compound  space group  system  functional  remark  result  lab value
LaPt4AuGa2  R-3m, No. 166  -  vdW-DF2  -  formation energy -0.64 eV per atom  -
ZnSiBiSb  I212121  -  vdW-DF3-opt2  -  formation energy 0.15 eV per atom  -
CoFeAs  P4/nmm, No. 129  -  r2SCAN  -  density 8.347 g/cm³; mean distance to the nearest neighbour 2.336 Å; lattice constant a 3.592 Å; lattice constant c 5.848 Å; mean distance from the Fe site to its 9 nearest neighbours 2.614 Å  -
Nb2Co3Al3  P4mm, No. 99  +2.25% axial strain in the [110] direction  PBEsol  -  density of states within about 0.2 eV of the Fermi level 0.708 states/eV per atom; energy relative to the unstrained cell 5.174 meV/atom; uniaxial stress, positive in tension 5.596 GPa  -
ordered SbSe1.5S0.5  Cm, No. 8  -  SevenNet-0+D3(BJ) (machine-learned potential)  -  formation energy -0.27 eV per atom  -
Au4Ag3  Immm, No. 71  -  PBEsol  -  elastic Debye temperature 191.1 K  -
Ba2Ag3Se2Te2  I4/mmm  -  PET-OMAD-S (machine-learned potential)  -  volume 28.9 Å³ per atom  -
zinc telluride (ZnTe)  P42/mnm, No. 136  -  PBEsol  -  median energy of the optical transitions 4.212 eV  -
Sc4CoCu2Ga  R-3m, No. 166  -  HSE06  -  calculated band gap 0.00 eV  -
Sc2Te  P63mc, No. 186  -  MS-B86bl  -  volume 26.7 Å³ per atom  -
SrMoPO2  P4/mmm, No. 123  -  PBEsol+DMFT  -  largest lasting moment of a d shell in the paramagnet 0.189 μB; largest instantaneous moment of a d shell 1.722 μB; mass enhancement of the quasiparticles 1.151  -
Ta5NbC3  P31m, No. 157  -  PBEsol  -  volume 13.6 Å³ per atom  -
Ni2InSn3  Pn-3m, No. 224  -  r2SCAN+rVV10  -  formation energy -0.20 eV per atom  -
CuNi2AuIn2  Cmmm  +1.5% uniaxial strain along [001]  r2SCAN  -  calculated band gap 0.00 eV  -
MgAl2P2  P63/mmc  -  HSE06  -  calculated smallest direct gap 2.208 eV  -
Rb2LaYTe4  P2/m, No. 10  -  vdW-DF-cx  doubtful  mean electron effective mass 0.48 electron masses  -
InTaNi2  P4/mmm, No. 123  lattice parameters set to AlTaNi2 values  PET-OMat-S (machine-learned potential)  -  shear modulus (Hill average) 68.25 GPa; Young's modulus (Hill average) 189.1 GPa; elastic constant C11 311.0 GPa; elastic constant C12 239.3 GPa; elastic constant C13 264.2 GPa; elastic constant C33 320.9 GPa  -
Ca3In2O6  I4/mmm, No. 139  lattice parameters set to Sr3In2O6 values  TM  -  median energy of the optical transitions 6.338 eV  -
InAl2As2Sb  Cm, No. 8  -  DD-r2SCANH  -  calculated band gap 1.69 eV  -
Sc8BiSbTe6  Fmm2, No. 42  -2% axial strain in the [010] direction  PBEsol  -  volume 24.9 Å³ per atom  -
HgZn4S2Te3  Cm  -  CHGNet 0.3.0+D3(BJ) (machine-learned potential)  -  volume 25.7 Å³ per atom  -
Rh3Zn2  R-3m, No. 166  -  optPBE-vdW  -  density of states within about 0.2 eV of the Fermi level 1.089 states/eV per atom  -
TaCo2  Fd-3m  spins ferromagnetic  OFR2  -  volume 12.2 Å³ per atom  TaCo2 (Fd-3m): volume = 12.59 Å³/atom (diffraction)
C8H18P2O4  C2/m, No. 12  -  r2SCAN+rVV10  doubtful: the cell isn't fully relaxed  mean electron effective mass 2.56 electron masses  -
carbon dioxide (CO2)  Pbcn, No. 60  under an applied pressure of 6 GPa  LDA  -  volume 9.8 Å³ per atom  CO2 (Pa-3) at ambient pressure: volume = 14.82 Å³/atom (150 K, diffraction)
TiMo4In  F-43m  -  r2SCAN  -  Poisson's ratio (Hill average) 0.335; longitudinal speed of sound in a polycrystal 5.696 km/s; transverse speed of sound in a polycrystal 2.841 km/s; elastic Debye temperature 367.9 K  -
Sc4SbTe4  C2/m  -  HSE06  -  density of states within about 0.2 eV of the Fermi level 0.256 states/eV per atom  -
V2Mn2C3  C2/m, No. 12  -  mBEEF  -  density of states within about 0.2 eV of the Fermi level 0.382 states/eV per atom; spin polarisation near the Fermi level -15.99 %; largest spin moment on one atom 3.003 μB  -
BaMnOsO6  P312, No. 149  -  HSEsol  -  calculated band gap 0.00 eV  -
Hg3Se2Te  P31m, No. 157  -  Stillinger-Weber (force field)  -  volume 29.9 Å³ per atom  -
AgAlTiTe4  I-4, No. 82  -  PBEsol+DMFT  -  largest lasting moment of a d shell in the paramagnet 0.036 μB; largest instantaneous moment of a d shell 1.542 μB  -
molybdenum monoarsenide (MoAs)  P63/mmc, No. 194  -  HSE06  -  bulk modulus 209 GPa  -